| crystal | symmetry | method | volume [Å³/atom] | measured |
|---|---|---|---|---|
| tetragonal CaSr2F6 | I4/mmm | DFT (r2SCAN) | 15 | - |
| rhombohedral SnSb6 | R-3m | r2SCAN+rVV10 | 29 | - |
| K2HgTe | Fm-3m | r2SCAN+rVV10 | 34 | - |
| LaNiO3 | R-3 | hybrid DFT (HSE06) | 11 | LaNiO3 (R-3c): volume 11.25 Å³/atom (diffraction) |
| orthorhombic SnScAgSe2S2 | Imma | r2SCAN+rVV10 | 23 | - |
| BaSc4Ru2Ge | Cmcm | r2SCAN+rVV10 | 22 | - |
| MoIn26P26Cl | R3m | r2SCAN+rVV10 | 26 | - |
| orthorhombic PtSrO3 | Pnma | r2SCAN+rVV10 | 14 | - |
| monoclinic AlAgCa3As2Se2 | P2_1/c | hybrid DFT (HSE06) | 24 | - |
| tetragonal Zn22La3 | I4_1/amd | r2SCAN+rVV10 | 16 | - |
| cubic OsSeS | P2_13 | r2SCAN+rVV10 | 16 | - |
| hexagonal Au3K2Si4O8 | P6/mmm | DFT (r2SCAN) | 18 | - |